CdSnTeO6 (P312) by MS0 => E_form -1.42 eV per atom
potassium silver zirconium sulfide (K₂Ag₂ZrS₄) (C222, #21) by SCAN+rVV10 => E_form -1.20 eV per atom
silyl bromide (Cmc2₁, #36), P = 3 GPa by r2SCAN => computed min. direct gap 5.101 eV
Ru3Ni3Ge2Si (P-62m) by MACE-MPA-0 (machine-learned potential) => E_form -0.33 eV per atom
AgCs₅O₂Te (P4/mmm, #123) by r2SCAN => lowest zone-centre optic mode frequency (negative when imaginary) 34.16 1/cm, mean κ_lat (T = 300 K) 0.552 W m-1 K-1, lattice thermal conductivity perpendicular to the c axis at 300 K 0.570 W m-1 K-1, lattice contribution to the c-axis thermal conductivity at 300 K 0.516 W m-1 K-1, direction-averaged lattice contribution to the thermal conductivity at 300 K with every element isotopically pure 0.552 W m-1 K-1
intermetallic MoIr₅ (Cmmm, #65), P = 4 GPa by r2SCAN+SOC => DOS near EF (about ±0.2 eV) 0.680 states/eV per atom
HfGeSe₄ (I4₁/a, #88), uniaxially strained by +1.2% along [100] by SevenNet-0 (machine-learned potential) (remark: without LO-TO splitting) => maximum zone-center phonon frequency (no LO-TO splitting) 205 1/cm
intermetallic Co₄Ni (Immm, #71), ε_biax = -1.2% in the (100) plane by HSE06 => computed band gap 0.00 eV
yttrium zirconium antimonide (YZrSb₂) (R3̄m, #166) by r2SCAN+SOC => DOS near EF (about ±0.2 eV) 0.529 states/eV per atom, average Fermi velocity 4.863 10⁵ m/s
lutetium rubidium oxide (LuRbO₂) (R3̄m, #166) by PBEsol => E_form -2.51 eV per atom
yttrium scandium indium nitride (YScIn₂N₄) (P4mm, #99), ε_biax = +2% in the (001) plane by SevenNet-l3i5+D3(BJ) (machine-learned potential) => energy relative to the unstrained structure 9.329 meV atom⁻¹, mean biaxial stress (tension positive) 5.526 GPa
germanium (Cmcm, #63) by r2SCAN+SOC => DOS near EF (about ±0.2 eV) 0.411 states/eV per atom, average Fermi velocity 14.83 10⁵ m/s
Cu2ScAlSe4 (I-42m), +1.5% biaxial strain in the (001) plane, other dimensions held by r2SCAN => energy relative to the unstrained structure 4.793 meV atom⁻¹, mean biaxial stress (tension positive) 2.170 GPa
InB₃N₄ (P4̄3m, #215), ε_biax = +2% in the (111) plane by GFN1-xTB (tight binding) => energy relative to the unstrained structure 9.570 meV atom⁻¹, mean biaxial stress (tension positive) 9.151 GPa
Ni₃Pd₃Ge₂Si (P6̄2m, #189) by r2SCAN => E_form -0.49 eV per atom
Pb₂GeSi₇ (Imm2, #44) by PET-OMAD-S (machine-learned potential) => isotropic shear modulus μ (Hill approximation) 28.17 GPa, E_VRH 73.99 GPa, Voigt-Reuss-Hill Poisson ratio ν_VRH 0.313, longitudinal sound speed in the polycrystalline material 4.642 km/s, speed of sound (shear waves, polycrystal) 2.420 km/s, θD from the mean sound velocity 281.1 K
In₅P₂As₂Sb (Cm, #8) by LDA (remark: doubtful: it includes the strain energy of another functional's geometry) => E_form -0.16 eV per atom
PtPdGe₂S₄Se₂ (Cm, #8) by optB88-vdW => orientationally averaged effective hole mass (harmonic average) 1.135 m_e, ΔH_mix relative to PtGeS₂Se (C2/m) and PdGeS₂Se (C2/m) -0.796 meV atom⁻¹
β-beryllia, ε_biax = +1.2% in the (001) plane by DD-PBE0 => computed min. direct gap 10.51 eV [expt.: unstrained BeO (P63mc): band gap = 10.5 eV]
intermetallic MoPd₂ (Immm, #71) by TM => DOS near EF (about ±0.2 eV) 0.679 states/eV per atom, average Fermi velocity 4.562 10⁵ m/s
intermetallic Ti₃Ir₂Ga₃ (P6̄2m, #189) by SevenNet-l3i5 (machine-learned potential) => E_form -0.64 eV per atom
CsCl-type AlPd, +2.25% shear, axes [110] and [001] by PBEsol (remark: without LO-TO splitting) => maximum zone-center phonon frequency (no LO-TO splitting) 253 1/cm
In4AlAs4Sb (R3m) by r2SCAN => lowest zone-centre optic mode frequency (negative when imaginary) 29.30 1/cm, mean κ_lat (T = 300 K) 11.57 W m-1 K-1, lattice thermal conductivity perpendicular to the c axis at 300 K 13.23 W m-1 K-1, direction-averaged lattice contribution to the thermal conductivity at 300 K with every element isotopically pure 11.60 W m-1 K-1
Te₃Se₅O₁₈ (R3, #146) by PBE0 => computed band gap 3.53 eV
Au2AgSn2 (P-3m1), on the lattice of Pd2AgSn2 by AM05 (remark: doubtful) => DOS near EF (about ±0.2 eV) 0.334 states/eV per atom
Cd6Be2Se5Te3 (P3m1) by r2SCAN => lowest zone-centre optic mode frequency (negative when imaginary) 16.10 1/cm
Pd5Ni (P4/mmm) by r2SCAN (remark: without LO-TO splitting) => maximum zone-center phonon frequency (no LO-TO splitting) 237 1/cm
bismuth(III) phosphate (Cmcm, #63) by OFR2 => E_form -1.93 eV per atom [expt.: BiPO4 (monoclinic, P21/c): formation enthalpy = -1173 kJ/mol, or -2.026 eV/atom]
zirconium titanium selenide (ZrTiSe₄) (P2/m, #10) by BEEF-vdW (remark: doubtful: it relaxed to a cell whose proportions differ from the given one's by over 8%) => volume per atom 26.0 Å3/atom [expt.: volume = 23.13 Å³/atom (diffraction)]
intermetallic Ti₂IrAl₃ (R3̄m, #166) by r2SCAN => E_form -0.69 eV per atom
MgRb₂Cl₂Br₂ (I4/mmm, #139) by PBEsol => volume per atom 30.1 Å3/atom
intermetallic Ru₂Cu (R32, #155), in the Ru₂Pt lattice by r2SCAN => DOS near EF (about ±0.2 eV) 1.383 states/eV per atom, intraband plasma frequency ωp (isotropic average) 2.857 eV, ab-plane unscreened plasma frequency 2.955 eV, unscreened plasma frequency along c 2.650 eV, (ρλ)_avg over directions 11.04 10⁻¹⁶ Ω m², bulk resistivity × MFP, basal plane 11.52 10⁻¹⁶ Ω m²